First-principles data

Ga1 N8 Sc5 Y2 (P4/mmm), +2% biaxial strain in (001), no Poisson relaxation; PBEsol; E(ε) − E(0) 12.61 meV/atom; avg. in-plane stress (+ = tension) 8.071 GPa
Sb2 W1 (Fdd2); PBEsol; electronic DOS in a window of about ±0.4 eV centered on the Fermi energy 0.622 states/eV per atom
Ge1 Ta1 (P63/mmc), 4 GPa, relaxed from the NiAs prototype; PET-OMAD-S (machine-learned potential); atomic volume 16 Å3/atom
WPCl (P-6m2), at 1 GPa; r²SCAN+rVV10; electronic DOS in a window of about ±0.2 eV centered on the Fermi energy 0.597 states/eV per atom
T′-lanthanum copper oxide; PBEsol; atomic volume 14 Å3/atom [experiment: La2CuO4 (Cmce): volume = 13.58 Å³/atom (diffraction)]
Cd2 Te3 Zn1 (I-4m2); PBE; calculated minimum direct energy gap 0.699 eV
Al1 Ga3 P1 Sb3 (Cm); PET-MAD-S 1.6 (machine-learned potential); bulk modulus K 54 GPa
Mo2Se3Te (P-3m1); optB86b-vdW; atomic volume 22 Å3/atom
ZnPtP2 (R3m); PBEsol; electronic DOS in a window of about ±0.2 eV centered on the Fermi energy 0.443 states/eV per atom; mean Fermi speed 6.573 10⁵ m/s
InGaAlAs3 (P3m1); PBEsol; bulk modulus K 65 GPa
Li2 Si2 Sr1 (I4/mmm); PBE; bulk modulus K 37 GPa
As1 In2 P1 (P3m1), in the In2PSb lattice; PBEsol; calculated VBM–CBM gap 0.0 eV
NaTaN2 (R-3m), +4.5% biaxial strain in the (0001) plane; PBEsol; a 3.251 angstrom; unit-cell parameter c 16.63 angstrom; density 7.592 g/cc; mean NN distance 2.247 angstrom; distance from tantalum to the closest atom in its first coordination shell 2.145 angstrom; longest Ta bond length in the first coordination shell 2.145 angstrom [experiment: unstrained NaTaN2 (R-3m): a = 3.13, c = 17.013 Å (293 K, powder X-ray diffraction)]
Co2HfV2 (I4/mmm); MACE-MPA-0 (machine-learned potential); G_VRH 35.48 GPa; Young's modulus (Voigt–Reuss–Hill average) 98.29 GPa; elastic constant C11 164.1 GPa; elastic constant C12 132.3 GPa; elastic constant C13 125.4 GPa; elastic constant C33 189.2 GPa
S1 Sn5 Te4 (I4/mmm); PBE; calculated VBM–CBM gap 0.0 eV
rutile manganous fluoride, +2.4% isotropic strain within the (001) plane; PW91 (remark: not the ground state; without LO-TO splitting); highest-frequency Γ mode without LO–TO splitting 437 cm⁻¹ [experiment: unstrained MnF2 (rutile, P42/mnm): highest zone-centre phonon = 476 cm⁻¹ (single crystal, 298 K, B2g, highest Raman-active mode; infrared modes not listed, Raman scattering)]
B2 Si1 V5 (I4/mcm), [001] axis strained uniaxially by -2%; r2SCAN; a 5.782 angstrom; unit-cell parameter c 10.49 angstrom; density 5.765 g/cc; mean NN distance 2.176 angstrom; distance from vanadium to the closest atom in its first coordination shell 2.216 angstrom; longest V bond length in the first coordination shell 2.623 angstrom [experiment: unstrained B2 Si1 V5 (T2, I4/mcm): a = 5.81, c = 10.79 Å (X-ray powder diffraction)]
fluorite-type platinum dialuminide (Fm-3m); TPSS (remark: without LO-TO splitting); highest-frequency Γ mode without LO–TO splitting 292 cm⁻¹
O6 Sn1 Sr2 Ti1 (Amm2); LDA+U (remark: doubtful); harmonic mean of the directional hole effective masses 1.102 m_e
O8 Si3 Sn1 (P3m1), in the GeSi3O8 lattice; r²SCAN+rVV10 (remark: doubtful); harmonic mean of the directional hole effective masses 2.182 m_e
Au1 Co1 Ni2 Si4 (Pm), -2% isotropic strain within the (001) plane; PBEsol; a 5.132 angstrom; b-axis lattice constant 3.369 angstrom; unit-cell parameter c 5.817 angstrom; density 8.019 g/cc; mean NN distance 2.284 angstrom; distance from gold to the closest atom in its first coordination shell 2.390 angstrom
rock-salt barium monotelluride; GW (G0W0 from LDA); calculated VBM–CBM gap 2.5 eV
niobium(III) nitride (NbN) (Fm-3m); LDA; a 4.357 angstrom; density 8.585 g/cc; mean NN distance 2.179 angstrom [experiment: a = 4.4 Å (fcc), density = 8.43 g/cm³ (B1 (NaCl))]
Pb2Sb2O5 (P-3m1); LAK (remark: doubtful: the gap is so narrow that the bands may be inverted); harmonic mean of the directional hole effective masses 0.560 m_e